Computed values

Formula & Symmetry & Case & Functional & Remark & Result & measured \\
\hline
trigonal YGaN$_{2}$ & P3m1, trigonal & - & rSCAN & - & electron effective mass 0.16 m0 & - \\
Sc5Ru4Rh & P4/mmm & - & optB86b-vdW & - & computed energy gap 0.00 eV & - \\
tetragonal SrCaGe & P4/nmm, tetragonal & (1 0 0) facet, 12.2-Å-thick slab & GW (G₀W₀@r2SCAN) & - & computed energy gap 0.61 eV & - \\
rutile VO2 & P42/mnm & Ti substituting for V, 1 in 8 & optB88-vdW & - & N(E) within ~0.4 eV of E$_{F}$ 0.489 states/eV per atom; spin polarization P close to the Fermi level 82.50 %; cell spin magnetic moment 6.976 μB; highest spin moment of any atom 1.200 μB & - \\
L12 Pt$_{3}$In & Pm$\bar{3}$m, cubic & (1 1 1) facet, 4.6-Å-thick slab & r2SCAN meta-GGA & - & mean nearest-neighbor separation 2.755 Å; geometric slab thickness excluding atomic radii 2.784 Å; minimum atomic pair distance r$_{min}$ 2.721 Å & - \\
tetragonal Ta$_{2}$Cr & I4/mmm, tetragonal & (0 0 1) facet, 19.3-Å-thick slab & r2SCAN+rVV10 & - & surface energy 2.96 J/m^2 & - \\
tetragonal ordered Cs$_{0.2}$Rb$_{0.8}$Br & I4/mmm, tetragonal & (0 0 1) facet, 17.3-Å-thick slab & HISS+SOC & - & E$_{vac}$ − E$_{VBM}$ 6.83 eV & - \\
orthorhombic Ag$_{2}$CuAl$_{2}$ & Imm2, orthorhombic & (0 1 0) facet, 7.5-Å-thick slab & DFT (PBEsol) & - & vacuum work function 4.29 eV & - \\
orthorhombic Cd$_{3}$Zn$_{2}$S$_{2}$Te$_{3}$ & Imm2, orthorhombic & (1 0 0) facet, 8.6-Å-thick slab & HSE06 hybrid DFT & - & mean nearest-neighbor separation 2.547 Å; geometric slab thickness excluding atomic radii 8.031 Å; minimum atomic pair distance r$_{min}$ 2.307 Å & - \\
monoclinic Sc$_{2}$V$_{2}$O$_{7}$ & C2/m, monoclinic & (0 1 0) facet, 13.3-Å-thick slab & HSE06 hybrid DFT & - & mean nearest-neighbor separation 1.833 Å; geometric slab thickness excluding atomic radii 12.12 Å; minimum atomic pair distance r$_{min}$ 1.733 Å & - \\
LaTiAlGe2 & I-4m2 & neutral Ti vacancy, 25-atom cell, from the pure elements & MACE-MPA-0 (machine-learned potential) & - & E$_{f}$ 1.39 eV & - \\
hexagonal ScPdSi & P$\bar{6}$m2, hexagonal & (11$\bar{2}$0) facet, 8.4-Å-thick slab & HSE06 hybrid DFT & - & computed energy gap 0.00 eV & bulk ScPdSi (Pnma): band gap = 0 eV (a metal, no gap) \\
cubic Ca$_{2}$AuBi & Fm$\bar{3}$m, cubic & (1 1 0) facet, 10.6-Å-thick slab & HSE12 & - & conduction band minimum below the vacuum level 2.90 eV & - \\
monoclinic In$_{2}$HfSe$_{3}$ & P2$_{1}$/m, monoclinic & - & rVV10 & - & average interlayer spacing 10.61 Å & - \\
tetragonal LaPtAuGa$_{2}$ & P4/nmm, tetragonal & (1 1 0) facet, 6.6-Å-thick slab & WC & - & vacuum work function 3.62 eV & - \\
hexagonal Y$_{2}$LuScO$_{6}$ & P$\bar{6}$m2, hexagonal & (11$\bar{2}$0) facet, 3.6-Å-thick slab & r2SCAN+D3(BJ)-ATM & - & surface energy 1.29 J/m^2 & - \\
tetragonal Au$_{4}$InSnSb$_{2}$ & I4/mmm, tetragonal & (1 0 0) facet, 11.3-Å-thick slab & optB88-vdW & - & vacuum work function 4.77 eV & - \\
rhombohedral La$_{2}$ZnPtO$_{6}$ & R$\bar{3}$, rhombohedral & (11$\bar{2}$0) facet, 11.4-Å-thick slab & HISS+SOC & - & conduction band minimum below the vacuum level 4.00 eV & - \\
Cu2CdGeSSe3 & P1 & Hg substitutional on Cd (Hg_Cd), 1 out of 5 & HSE06 hybrid DFT & - & computed largest eigenvalue gap in the neighborhood of the Fermi level 0.985 eV; computed highest occupied to lowest unoccupied eigenvalue gap 0.985 eV & - \\
trigonal SrMn$_{2}$F$_{6}$ & P$\bar{3}$1m, trigonal & (10$\bar{1}$1) facet, 7.0-Å-thick slab & optB88-vdW & - & E$_{vac}$ − E$_{VBM}$ 4.53 eV & - \\
cubic Ag$_{7}$In & Fm$\bar{3}$m, cubic & $\mathrm{Cd_{In}}$ center, 1 of 4 replaced & HSE06 hybrid DFT & doubtful & substitution energy E$_{sub}$ 0.08 eV & - \\
monoclinic La$_{2}$AgSi & P2$_{1}$/m, monoclinic & (0 1 0) facet, 4.4-Å-thick slab & mBEEF & - & computed energy gap 0.00 eV & - \\
BaSr2Zn & C2/m & In substituting for Zn, 1 in 8 & r2SCAN+SOC & doubtful: it includes the strain energy of another functional's geometry & substitution energy E$_{sub}$ -0.81 eV & - \\
orthorhombic CN & Pnnm, orthorhombic & $\mathrm{Al_{N}}$ center, 1 of 16 replaced & r2SCAN+D3(BJ) & doubtful: it includes the strain energy of another functional's geometry & substitution energy E$_{sub}$ 4.16 eV & - \\